Computed values

compound & space group & case & method & remark & magnetic moment [μB/atom] & expt. \\
\hline
cubic perovskite SrFeO3 & Pm-3m & spins parallel & r2SCAN & - & 0.80 & SrFeO3 (Pm-3m): saturation moment per atom 0.7 μB (in a saturating field, 4 K, pulsed-field magnetization along [111]) \\
wurtzite manganese sulfide & - & under an applied pressure of 0.5 GPa & BLYP & not the ground state & 2.49 & - \\
Cr3Ge & Fm-3m & +1% biaxial strain in the (111) plane, other dimensions held & TASK & - & 0.74 & - \\
rhombohedral LaCuF6 & No. 148 & - & sX-LDA & - & 0.25 & - \\